Computed values

With LAK, we obtain for WTiSi2 (Pmc21) a N(E) within ~0.2 eV of E$_{F}$ of 0.654 states/eV per atom.
With PW91, we obtain for beta-GaAlO$_{3}$ (C2/m) (+3% axial strain in the [010] direction) a hole effective mass (harmonic mean over directions) of 5.358 m₀.
Calculations on VCrC (P21212) with DFT (PBE) yield an enthalpy of formation of -0.31 eV atom⁻¹.
Calculations on GaAl$_{4}$As$_{5}$ (Cm) (-1% axial strain in the [001] direction) with PBE0@PBE yield a theoretical smallest valence-to-conduction band gap at the same k-point of 3.003 eV.
Calculations on ScCuTe$_{2}$ (P3m1) (+2% axial strain in the [11$\bar{2}$0] direction) with PET-OMat-S+D3(BJ) (machine-learned potential) yield an elastic strain energy of 1.825 meV/atom and a longitudinal stress in uniaxial tension (+) or compression (−) of 1.190 GPa.
Calculations on SO$_{6}$I$_{2}$ (C2/c) (strained +0.75% in shear between [010] and [100]) with PET-OMat-S+D3(BJ) (machine-learned potential) yield an elastic strain energy of 0.120 meV/atom and a τ of 0.297 GPa.
Calculations on Ag2HBr (P4/nmm) with PBE+D3 yield an enthalpy of formation of -0.11 eV atom⁻¹.
Calculations on TiSi$_{2}$C$_{3}$ (P3m1) with DFT (PBE) yield a N(E) within ~0.2 eV of E$_{F}$ of 0.341 states/eV per atom.
With SevenNet-l3i5 (machine-learned potential), we obtain for alpha-GaN (+2% (0001) biaxial strain) a mean atomic volume of 12.1 Å^3/atom. As measured, unstrained GaN (P63mc) has a volume of 11.52 Å³/atom (diffraction).
With HSE06@PBE, we obtain for BaSrSb4O12 (P2/m) (+2.25% uniaxial strain along [100], other dimensions held) a theoretical E$_{gap}$ of 4.42 eV.
Calculations on In$_{2}$GaAlN$_{4}$ (Pm) (+2% axial strain in the [010] direction) with HSE06@PBE yield a theoretical smallest valence-to-conduction band gap at the same k-point of 1.670 eV.
Calculations on a two-dimensional (2D) nanosheet of W$_{2}$Se$_{3}$Te (+2.25% in-plane uniaxial strain perpendicular to the shortest lattice vector, other dimensions fixed) with r2SCAN meta-GGA (remark: doubtful) yield an ionization potential of 5.43 eV.
Calculations on a two-dimensional (2D) nanosheet of NaSbSeTe (-1.2% uniaxial strain along the shortest lattice vector) with rev-vdW-DF2 yield an elastic strain energy of 0.781 meV/atom and a uniaxial stress (tension positive) of -0.801 N/m.
With DFT (PBEsol), we obtain for VWCrN$_{3}$ (P3m1) a theoretical E$_{gap}$ of 0.00 eV.
With DFT (PBEsol), we obtain for Mg$_{2}$NF (R3m) a density ρ of 2.557 g/cm³, a mean nearest-neighbour distance of 2.010 Å, a cell length a of 3.463 Å, a c of 15.31 Å and an average distance from the Mg site to its first coordination shell of 2.011 Å. In experiments on Mg2NF (tetragonal, I41/amd), the density is 3.07 g/cm³ (X-ray density, powder X-ray diffraction).
With DFT (PBE), we obtain for a two-dimensional (2D) nanosheet of Sb$_{2}$Te$_{3}$ (in-plane ε$_{xx}$ = ε$_{yy}$ = +3%) a minimum optical phonon frequency ω$_{min}$ at the Γ point (imaginary modes negative) of 43.28 cm⁻¹.
With MACE-MPA-0 (machine-learned potential), we obtain for MnNbPSb (P3m1) (under 2 GPa) a mean atomic volume of 16.7 Å^3/atom.
With rev-vdW-DF2, we obtain for NiWO$_{4}$ (Cmmm) (alternating spin-up and spin-down (110) planes) a magnetization M of 0.00 μB/atom.
Calculations on NaTaSeS (P$\bar{6}$m2) with PET-OMAD-S+D3(BJ) (machine-learned potential) yield a bulk modulus B of 83 GPa.
Calculations on Zn$_{4}$S$_{3}$Se (P3m1) with SCAN (remark: doubtful: the cell isn't fully relaxed) yield a theoretical smallest valence-to-conduction band gap at the same k-point of 2.157 eV.
Calculations on GeSiN2O (Cm) with SCAN yield a theoretical E$_{gap}$ of 4.23 eV.
Calculations on PbZnSTe (R3m) with MACE-MPA-0 (machine-learned potential) (remark: without LO-TO splitting) yield a highest optical phonon frequency at Γ of 210 cm⁻¹.
With DFT (PBEsol), we obtain for Cs$_{2}$Pb$_{2}$Cl$_{3}$Br$_{3}$ (P$\bar{4}$m2) a theoretical smallest valence-to-conduction band gap at the same k-point of 1.605 eV. Experiment gives CsPbBr1.5Cl1.5 (alloy, Pnma) a band gap of 2.6 eV (diffuse reflectance).
Calculations on SrCaHf$_{2}$O$_{6}$ (Fm$\bar{3}$m) with SCAN yield an enthalpy of formation of -3.67 eV atom⁻¹.